First-principles data

| compound | space group | case | measured | functional | remark | result |
|---|---|---|---|---|---|---|
| Ba2TaN3(001) surface | No. 15 | 6.6 Å thick film | - | HSE12s | - | calculated minimum direct energy gap 2.529 eV |
| Cs2TlCl5 | I4mm | - | - | r2SCAN+SOC | - | calculated minimum direct energy gap 2.942 eV |
| MgSbSe2I(100) surface | No. 12 | 13.2 Å thick film | - | HSEsol | - | calculated minimum direct energy gap 1.578 eV |
| CsScS2(11-20) surface | No. 160 | 13.4 Å thick film | - | r2SCAN+rVV10+SOC | - | calculated minimum direct energy gap 2.120 eV |
| MgGa2SiN4 | I-42m | (100) surface, 6.8 Å film | - | HSE | - | calculated minimum direct energy gap 0.802 eV |
| α-quartz silica(0001) surface | - | 5.5 Å thick film | bulk SiO2 (P42/mnm): optical gap = 8.75 eV (single crystal, 290 K, optical absorption threshold) | r2SCAN+rVV10 | - | calculated minimum direct energy gap 4.284 eV |
| CsNa5Bi2 | P3m1 | (11-20) surface, 5.4 Å film | - | HSE | - | calculated minimum direct energy gap 0.485 eV |
| Li3As (lithium arsenide) | No. 194 | (0001)-oriented surface, 7.8 Å thick film | - | HSE | - | calculated minimum direct energy gap 1.839 eV |
| K3H2F | Immm | - | - | r²SCAN | - | calculated minimum direct energy gap 4.493 eV |
| ordered In0.75Ga0.25Se | No. 6 | - | - | HSE06@PBE | - | calculated minimum direct energy gap 1.057 eV |
| CaMgGe | No. 129 | - | - | HSE12s | - | calculated minimum direct energy gap 0.523 eV |
| ordered GaP0.5Sb0.5 | No. 8 | - | - | r²SCAN | - | calculated minimum direct energy gap 0.726 eV |
| Mo3S5Te | No. 8 | two-dimensional structure, 1L | - | HISS | - | calculated minimum direct energy gap 2.198 eV |
| ordered Ba0.5Sr0.5ZnSi0.5Sn0.5(11-20) surface | No. 156 | 4.4 Å thick film | - | HSE | - | calculated minimum direct energy gap 1.067 eV |
| FrAsSe3(100) surface | No. 4 | 19.8 Å thick film | - | sX-LDA | - | calculated minimum direct energy gap 1.139 eV |
| Y2PbTe4(001) surface | No. 12 | 6.8 Å thick film | - | HSE | - | calculated minimum direct energy gap 0.904 eV |
| Zn2ZrF8(001) surface | No. 12 | 4.3 Å thick film | - | HSE | - | calculated minimum direct energy gap 7.126 eV |
| KBaSb | P63/mmc | (11-20) surface, 8.9 Å film | - | AM05 | - | calculated minimum direct energy gap 0.327 eV |
| ScSbTe3 | No. 62 | - | - | HSE | - | calculated minimum direct energy gap 1.188 eV |
| MgZn3S4 | Cm | (010) surface, 7.7 Å film | Zn0.75Mg0.25S (alloy, P63mc): band gap = 3.95 eV (film, 300 K, optical transmission) | HISS | - | calculated minimum direct energy gap 4.443 eV |
| AlBNP | No. 156 | - | - | HSE | - | calculated minimum direct energy gap 2.243 eV |
| PbSe2 (lead diselenide) | No. 205 | (110)-oriented surface, 5.1 Å thick film | - | HSE12 | - | calculated minimum direct energy gap 2.038 eV |
| GaTeSiAs | No. 156 | two-dimensional structure, 4 monolayers | - | HSE06+D3 | doubtful | calculated minimum direct energy gap 0.700 eV |
| B4P2AsSb | No. 8 | - | - | HSE | - | calculated minimum direct energy gap 1.659 eV |
| MgPdF4(010) surface | No. 65 | 6.7 Å thick film | - | HSE | doubtful | calculated minimum direct energy gap 1.119 eV |
| NaAgC2(110) surface | No. 123 | 7.9 Å thick film | - | r²SCAN | - | calculated minimum direct energy gap 2.255 eV |
| CaLaPTe | No. 160 | - | - | HSE12 | - | calculated minimum direct energy gap 2.323 eV; orientationally averaged effective hole mass (harmonic average) 0.357 mₑ |
| CsLi2BiBr6 | R-3 | (11-20) surface, 3.5 Å film | - | HSE | - | calculated minimum direct energy gap 2.080 eV |
| Al2B3P4As(11-20) surface | No. 160 | 6.9 Å thick film | - | HISS | - | calculated minimum direct energy gap 1.957 eV |
| InGaSeTe | P63mc | - | - | HISS+SOC | - | calculated minimum direct energy gap 1.562 eV; orientationally averaged effective hole mass (harmonic average) 0.270 mₑ |
| Ba2TlPCl2(11-20) surface | No. 187 | 4.4 Å thick film | - | PBE0@PBE | - | calculated minimum direct energy gap 1.833 eV |
| Cs3Bi2Cl9 (cesium nonachlorodibismuthate) | No. 150 | (10-11)-oriented surface, 10.8 Å thick film | bulk Cs3Bi2Cl9 (Pnma): smallest direct gap = 4.42 eV (295 K, continuum onset) | GGA-PBEsol | - | calculated minimum direct energy gap 3.181 eV |